Computed values

Formula; Space group; Theory; Remark; Highest optical phonon frequency at Γ [cm^-1]; experimental value
LiGaAl3P3S2; Cmc21; r²SCANh; without LO-TO splitting; 490; -
Na4Li(CN2)2(N3); I4/mmm; r²SCAN; without LO-TO splitting; 2170; -
Zn2NF; Pna21; r²SCAN; without LO-TO splitting; 772; -
Zn2IBr5; C2; r²SCANh; without LO-TO splitting; 224; -
wurtzite AlAs; -; HSEsol; without LO-TO splitting; 371; AlAs (zinc blende, F-43m): highest zone-centre phonon = 363 cm⁻¹ (Raman)
rhombohedral BaC₆Te; R3c; r²SCAN; without LO-TO splitting; 1989; -
hexagonal LiF; P6₃/mmc; r²SCAN; without LO-TO splitting; 452; LiF (Fm-3m): highest zone-centre phonon = 305.2 cm⁻¹
monoclinic Sm₂Zr₃O₉; C2; r²SCAN; without LO-TO splitting; 677; -
K3TaSeS3; R3m; r²SCAN+rVV10; without LO-TO splitting; 431; -
rhombohedral ordered Gd₂W₂.₂₅Mo₀.₇₅O₁₂; R3; HSE; without LO-TO splitting; 1030; -
tetragonal La₂MgO₄; P4₂/ncm; r²SCAN; without LO-TO splitting; 674; -
orthorhombic NdTiNbO₆; Pna2₁; r²SCANh; without LO-TO splitting; 874; -